First-principles data

r2SCAN meta-GGA predicts that D022 niobium trialuminide (ε_biax = -2% in the (110) plane) has an ε_zz (z normal to the (110) plane) of 0.557 %.

HSE06 hybrid DFT predicts that MgZnHg2Te4 (I-42m) (+3% biaxial strain in the (001) plane) has a unit cell dimension a of 6.644 Å, a lattice parameter c of 12.28 Å, a crystallographic density D_x of 6.133 g/cm^3, an avg. NN distance r_NN of 2.749 Å, a minimum first-shell distance around Zn of 2.691 Å and a longest Zn–neighbour distance in the first coordination sphere of 2.691 Å.

r2SCAN meta-GGA gives MgGa6Al (P4/mmm) (at 10 GPa) an average DOS within approximately ±0.2 eV of the Fermi level of 0.326 states/eV per atom.

HISS gives C12H16Cl4N2O6Pt (P-1) (at 2 GPa) a calculated band gap of 3.1 eV.

DFT-LDA gives Zr2IrNi3Si4 (P-4m2, #115) (ε_biax = -0.5% in the (001) plane) an average DOS within approximately ±0.2 eV of the Fermi level of 0.413 states/eV per atom.

SCAN gives anti-rutile dititanium nitride a mean atomic volume of 12 Å3/atom. Measurements on it find a volume of 12.37 Å³/atom (diffraction).

r²SCAN+D3(BJ) gives CrRhTe (Cmcm) (at 4 GPa) an average DOS within approximately ±0.2 eV of the Fermi level of 0.411 states/eV per atom, a Hill-averaged shear modulus G_H of 60.89 GPa, an isotropic Young's modulus in the Voigt–Reuss–Hill (VRH) scheme of 148.8 GPa and a Poisson's ratio (Hill) of 0.222.

HSE06 hybrid DFT gives La2ScAlO6 (C2/m, #12) a calculated band gap of 5.5 eV.

DFT (PBEsol) gives Sc6WO12 (R-3, #148) (under 3 GPa) a directional harmonic mean hole mass ⟨1/m_h*⟩⁻¹ of 1.135 m₀.

MACE-MPA-0 (machine-learned potential) gives Co3CuNi2 (P3m1, #156) a second-order elastic constant C44 of 80.02 GPa, a Poisson's ratio (Hill) of 0.292, a longitudinal sound velocity v_l (polycrystalline) of 6.022 km s⁻¹, a S-wave velocity of the polycrystalline material of 3.263 km s⁻¹ and a Debye temperature derived from elastic moduli of 486.1 K.

DFT (PBEsol) predicts that LiNbFeSn (F-43m, #216) has a directional harmonic mean hole mass ⟨1/m_h*⟩⁻¹ of 0.897 m₀, a Hill-averaged shear modulus G_H of 81.08 GPa, an isotropic Young's modulus in the Voigt–Reuss–Hill (VRH) scheme of 207.6 GPa, a second-order elastic constant C11 of 257.7 GPa and a second-order elastic constant C12 of 106.9 GPa.

rVV10 predicts that WMo2TaSe8 (P3m1, #156) has an average DOS within approximately ±0.4 eV of the Fermi level of 0.231 states/eV per atom, a Hill-averaged shear modulus G_H of 29.06 GPa, an isotropic Young's modulus in the Voigt–Reuss–Hill (VRH) scheme of 72.98 GPa, a second-order elastic constant C11 of 158.7 GPa, a second-order elastic constant C12 of 44.00 GPa and a second-order elastic constant C13 of 13.44 GPa.

DFT-LDA gives BaCu3O4 (Cmmm, #65) an average DOS within approximately ±0.2 eV of the Fermi level of 0.406 states/eV per atom.

HSE06 hybrid DFT gives InSbS2 (P4/mmm, #123) an E_form of -0.1 eV per atom.

evGW0@r²SCAN predicts that hexagonal zinc monoselenide has a calculated smallest direct gap of 2.744 eV. As measured, it has a band gap of 2.8 eV (wurtzite, 0 K, direct).

HSE06 hybrid DFT gives K2PdHg2Cl8 (C2/m, #12) (ε_biax = +3% in the (100) plane) a unit cell dimension a of 11.20 Å, a unit-cell parameter b of 7.120 Å, a lattice parameter c of 10.44 Å, a crystallographic density D_x of 3.592 g/cm^3, an avg. NN distance r_NN of 2.461 Å and a minimum first-shell distance around K of 3.295 Å.

DFT (PBEsol) predicts that CoReAs2 (P63/mmc, #194) has a lowest Γ-point phonon frequency excluding acoustic modes (imaginary reported as negative) of 84.84 cm^-1.

DFT (PBEsol) gives K2NiF4-type Sr2VO4 (ε_biax = -1% in the (100) plane) a mean atomic volume of 13 Å3/atom. As measured, unstrained Sr2VO4 (I4/mmm) has a volume of 13.22 Å³/atom (diffraction).

DFT (PBEsol) gives Nb4Mo2C3 (P3m1, #156) an average DOS within approximately ±0.2 eV of the Fermi level of 0.432 states/eV per atom.

LAK predicts that CoRh3Bi4P4 (P1, #1) has an average DOS within approximately ±0.4 eV of the Fermi level of 0.196 states/eV per atom.

rev-vdW-DF2 gives strontium hexafluoroaurate(V) (P-4m2, #115) an E_form of -1.5 eV per atom.

r²SCAN+rVV10 predicts that MgPd5Ag2 (I4/mmm, #139) has an average DOS within approximately ±0.2 eV of the Fermi level of 0.706 states/eV per atom.

HSE06 hybrid DFT predicts that In4AlPAs4 (Cm, #8) (ε_biax = +1% in the (001) plane) has a calculated smallest direct gap of 0.919 eV.

DFT (PBEsol) gives nickel titanium trioxide (R32, #155) (R32 site ordering, fraction of unlike pairs = 88%) (remark: not the ground state) an effective mass of electrons of 2.04 m₀.